Computed values

ordered Sn0.5Si0.5O2 [Cmmm, orthorhombic] by GW (G₀W₀@PBEsol) → theoretical lowest direct band-gap energy E_dir 3.720 eV
m-ZrO2 by GW (G₀W₀@PBEsol) → theoretical lowest direct band-gap energy E_dir 5.249 eV [measured: smallest direct gap 5.3 eV (monoclinic, electron energy loss spectroscopy)]
MgGe3O4 [Amm2, orthorhombic] by LDA+U → theoretical lowest direct band-gap energy E_dir 1.744 eV
Bi2Sb2SeS3Te2, sheet by revPBE → theoretical lowest direct band-gap energy E_dir 1.224 eV
Li2SiO3 [Cmc21] by DFT-r2SCAN → theoretical lowest direct band-gap energy E_dir 6.416 eV
ScGaN2 [R-3m] by B3LYP → theoretical lowest direct band-gap energy E_dir 4.626 eV
MgO [Fm-3m] by PBE0@PBE → theoretical lowest direct band-gap energy E_dir 7.580 eV [measured: band gap 7.8 eV (rock-salt, approximate)]
NaYbS2 [R-3m, rhombohedral], uniaxially strained by +1% along [0001] by DFT-HSE06 (remark: 4f levels left out) → theoretical lowest direct band-gap energy E_dir 4.284 eV
Na3LiFe4O8 [P1, triclinic] by DFT-r2SCAN → theoretical lowest direct band-gap energy E_dir 2.600 eV
ordered Ge0.5Si0.5O2 [P21, monoclinic] by HSE06@PBE → theoretical lowest direct band-gap energy E_dir 6.227 eV
Cd2Zn3Se2Te3 [R3m], on the lattice of Mg2Zn3Se2Te3 by PBEsol+U → theoretical lowest direct band-gap energy E_dir 0.236 eV
MgZn4O5 [C2/m] by DFT-r2SCAN → theoretical lowest direct band-gap energy E_dir 2.412 eV [measured: Zn0.8Mg0.2O (alloy, Fm-3m): smallest direct gap 4.73 eV (film, abstract says band gap)]
ordered In0.5Al0.5Sb [P-4m2, tetragonal], at 2 GPa by HSE06@PBE → theoretical lowest direct band-gap energy E_dir 1.346 eV
3R-CuAlO2 by GLLB-SC → theoretical lowest direct band-gap energy E_dir 2.421 eV
rocksalt CsCl, uniaxially strained by -0.5% along [111] by HSE06@PBE → theoretical lowest direct band-gap energy E_dir 6.352 eV [measured: unstrained CsCl (Pm-3m): band gap 8.3 eV]
SnO, nanosheet, uniaxial strain of +4.8% parallel to the shortest primitive vector by HSEsol → theoretical lowest direct band-gap energy E_dir 4.058 eV